DFT results

Cd5S3SeTe (R3m), at 4 GPa | CHGNet 0.3.0 (machine-learned potential) | volume per atom: 21.7 Å³/atom
Pd13Ti3 (P-6m2) | MACE-MPA-0 (machine-learned potential) | volume per atom: 15.2 Å³/atom
Mg3Pb3Se2Te4 (P3m1) | DFT (PBEsol) | volume per atom: 35.6 Å³/atom
Al3Ca3O14Sn2Ta (P321) | DFT (PBEsol) | volume per atom: 12.7 Å³/atom
3R-NbS2 | GFN1-xTB (tight binding) (remark: doubtful: it relaxed to a cell whose proportions differ from the given one's by over 8%) | volume per atom: 15.9 Å³/atom
Cu3O12W4Y (Im-3) | r2SCAN+rVV10 | volume per atom: 10.8 Å³/atom
PbSn2Se3 (Immm) | DFT-LDA | volume per atom: 26.1 Å³/atom
Cu3TaS3Te (R3m), -2% uniaxial strain along [1-100] | DFT (PBEsol) | volume per atom: 21.1 Å³/atom
cubic PdSe2, 4 GPa | SG4 | volume per atom: 18.5 Å³/atom [experiment: PdSe2 (Pbca) at ambient pressure: volume = 21.20 Å³/atom (diffraction)]
MgHg4Zn2Se7 (Imm2) | r2SCAN meta-GGA | volume per atom: 27.0 Å³/atom
Ac2O3 (P-3m1), -1% biaxial strain in the (0001) plane | OFR2 | volume per atom: 17.7 Å³/atom [experiment: unstrained Ac2O3 (P-3m1): volume = 18.16 Å³/atom (diffraction)]
W5Co (Cmmm) | PET-OMat-S (machine-learned potential) | volume per atom: 15.4 Å³/atom
Ca5Pb4Al (P4/mmm) | DFT (PBEsol) | volume per atom: 28.0 Å³/atom
Cl3F3GeSi (C2/m) | r2SCAN+D3(BJ) | volume per atom: 23.1 Å³/atom
AgAuGa2Se4 (Ama2) | PET-MAD-S 1.6 (machine-learned potential) | volume per atom: 25.0 Å³/atom
C2V2Zr (Immm) | WC | volume per atom: 12.2 Å³/atom